First-principles data

ordered Hf0.5Ti0.5O2 [#88] by DFT (r2SCAN) => volume 11 Å³ per atom
In2GaAlS6 [#187] by PET-MAD-S 1.6 (machine-learned potential) => volume 21 Å³ per atom
Pb4SSe3 [Pmmm] by hybrid DFT (HSE06) => calculated smallest direct gap 0.579 eV
lead telluride, 2D form by MACE-MPA-0 (machine-learned potential) (remark: without LO-TO splitting) => highest zone-center phonon 130 cm⁻¹
orthorhombic barium titanate, +3% uniaxial deformation along [010] by DFT (PBEsol) => lattice constant a 3.914 Å, lattice constant b 5.855 Å, lattice constant c 5.740 Å, density 5.887 g/cm³, mean distance to the nearest neighbour 2.054 Å, shortest distance from O to its first shell of neighbours 1.853 Å; vs measured: BaTiO3 (Amm2): a = 3.986, b = 5.674, c = 5.69 Å (diffraction, on the paper's own axes); unstrained BaTiO3 (perovskite, P4mm): density 6 g/cm³ (approximate)
Fe3Co10Mn [#156] by PET-OMat-S (machine-learned potential) => elastic constant C44 71.00 GPa
ordered NbS0.75Se1.25 [#156], (0001) in-plane biaxial strain of +1.5% by PBE+D3(BJ) => energy relative to the unstrained cell 5.502 meV/atom, mean in-plane stress, positive in tension 3.021 GPa
ordered Cd0.5Zn0.5Se [#160], (0001) in-plane biaxial strain of +1% by PET-OMAD-S+D3(BJ) (machine-learned potential) (remark: without LO-TO splitting) => highest zone-center phonon 220 cm⁻¹
TiO2 [Fm-3m], on the lattice of ZrO2 by GW (G0W0@LDA) => calculated band gap 1.9 eV; vs measured: unstrained TiO2 (anatase, I41/amd): band gap 3.14 eV (powder, single-beam photoacoustic spectroscopy)
Hf3ZrN2 [Amm2], -3% biaxial strain in the (001) plane, other dimensions held by DFT (PBE) => density of states within about 0.2 eV of the Fermi level 0.430 states/eV per atom, mean in-plane stress, positive in tension -16.60 GPa
SnSSe, 2D form by DFT (PBE) (remark: doubtful) => electron affinity 5.8 eV
ordered W0.25Mo0.75S2 [#25] by rev-vdW-DF2 => calculated band gap 0.8 eV
CsMgBiH6 [P3m1] by DFT (r2SCAN) (remark: doubtful: the cell is unstable against strain in DFT) => elastic constant C44 4.21 GPa, Poisson's ratio (Hill average) 0.345, longitudinal speed of sound in a polycrystal 1.938 km/s, transverse speed of sound in a polycrystal 0.943 km/s, elastic Debye temperature 116.3 K
NbMo2ReS8, 2D form, +1% in-plane biaxial strain by DFT (PBE) (remark: doubtful) => electron effective mass 1.30 electron masses
Na4SrCS [#187] by DFT (PBEsol) (remark: doubtful) => density of states within about 0.2 eV of the Fermi level 0.185 states/eV per atom
PbSi2 [#156], with the lattice vectors of SnSi2 by DFT (r2SCAN) => density of states within about 0.2 eV of the Fermi level 0.068 states/eV per atom
ordered Ga0.75Al0.25Sb [#38], -2% uniaxial deformation along [010] by PET-MAD-S 1.6 (machine-learned potential) => volume 29 Å³ per atom
ordered Mg0.75Zn0.25Te [#65], +1.5% uniaxial deformation along [001] by DFT (PBEsol) => volume 26 Å³ per atom
Nb3Mo3PtAl [#146] by DFT (r2SCAN) => volume 16 Å³ per atom
strontium peroxide [#65], at p = 4 GPa by rev-vdW-DF2 => calculated smallest direct gap 2.611 eV
Bi2Sb2SeTe5, 2D form by DFT (PBEsol) => electron effective mass 0.09 electron masses
HfCrFe2 [#123] by PW91 => calculated band gap 0.0 eV
TaWMoS6 [#156], (0001) in-plane biaxial strain of +0.75% by r2SCAN+D3(BJ) => volume 19 Å³ per atom
BiSbTe3, sheet by HSE06@PBE => ionization energy 5.3 eV